Calculated properties

Compound, Space group, Theory, Result, experimental value
monoclinic TiS2, C2/m, PBE, enthalpy of formation -1.2 eV/atom, "TiS2 (α, P-3m1): formation enthalpy = -97.3 kcal/mol (298 K)"
monoclinic TlFe2VS4, Cm, r2SCAN+rVV10, theoretical minimum direct band gap 0.88 eV, -
BeGeN2, I-42d, r²SCAN, crystal density 4.95 g/cm3; energy above the lowest-energy combination of other phases -158 meV per atom; cohesive energy of the solid 5.07 eV/atom, -
CuPdO2, Pmmm, r²SCAN, shear elastic modulus 29 GPa; tensile modulus 83 GPa, -
Na2AgAs, Cmcm, PBE, crystal density 4.05 g/cm3; energy above the lowest-energy combination of other phases -58 meV per atom; cohesive energy of the solid 2.31 eV/atom, -
K3MnFeS4, P1, HSE06, enthalpy of formation -1.2 eV/atom, -
CdIn2S4, Fd-3m, r2SCAN+rVV10, cell volume per atom 23 Å^3/atom, volume = 22.48 Å³/atom (diffraction)
hexagonal Zr2B2Bi, P-6m2, r²SCAN, cell volume per atom 16 Å^3/atom, -
V2SnC MAX phase, -, r²SCAN, total magnetic moment per atom 0.0 μB per atom, -
monoclinic MgF2·3H2O, C2/m, r2SCAN+D3, total magnetic moment per atom 0.0 μB per atom, -
TaBeAs, Pnma, r²SCAN, total magnetic moment per atom 0.0 μB per atom, -
CsIrF4, P4/mbm, HSE06, theoretical minimum direct band gap 2.76 eV, -
rhombohedral Ca2CdIrO6, R-3, r²SCAN, theoretical band gap Eg 0.8 eV, -
BaNi2F6, Pnma, "r2SCAN+U fit to orders, Monte Carlo", Néel temperature TN from a fit to the energies of magnetic orderings 43 K, -
tetragonal GeSiC2, I-42d, HSE06, theoretical minimum direct band gap 2.35 eV, -
monoclinic Sr2FeCrO6, C2/m, r2SCAN+U, cell volume per atom 11 Å^3/atom, -